We ran DFT-r2SCAN on the lanthanum manganese hydride La2MnH6 (Fm-3m) and found that its volume per atom is 11 Å³ per atom.
We ran DFT-r2SCAN on the calcium gold phosphide CaAuP (P6_3/mmc) and found that its volume per atom is 21 Å³ per atom. As measured, it has a volume of 20.47 Å³/atom (diffraction).
We ran HSE06+D3 on C18H5BO2NSClF10 (P-1) and found that its volume per atom is 12 Å³ per atom.
We ran r2SCAN+rVV10 on the cesium dysprosium silver telluride CsDy2Ag3Te5 (Cmcm) and found that its volume per atom is 31 Å³ per atom. Experimentally, it has a volume of 30.92 Å³/atom (293 K, diffraction).